DFT results

| crystal | symmetry | expt. | method | Reuss bulk modulus at 300 K by PBEsol [GPa] |
|---|---|---|---|---|
| orthorhombic Ca$_3$Au$_6$Ga$_5$ | Immm, orthorhombic | - | PBEsol, Reuss's bound at 300 K | 79.2 |
| tetragonal CdSnSb$_2$ | P-4m2, tetragonal | - | PBEsol, Reuss's bound at 300 K | 41.9 |
| tetragonal Dy$_2$Tl$_5$In | I4/mmm, tetragonal | - | PBEsol, Reuss's bound at 300 K | 53.9 |
| orthorhombic BaB$_2$C$_4$ | Ama2, orthorhombic | - | PBEsol, Reuss's bound at 300 K | 103 |
| rhombohedral Li$_4$ZnP$_2$ | R3m, rhombohedral | - | PBEsol, Reuss's bound at 300 K | 48 |
| samarium copper germanide (SmCu2Ge2) | I4/mmm | - | PBEsol, Reuss's bound at 300 K | 106.7 |
| griceite (LiF) | - | bulk modulus 69.6 GPa | PBEsol, Reuss's bound at 300 K | 61 |
| triclinic CaSeO$_2$ | P1, triclinic | - | PBEsol, Reuss's bound at 300 K | 29 |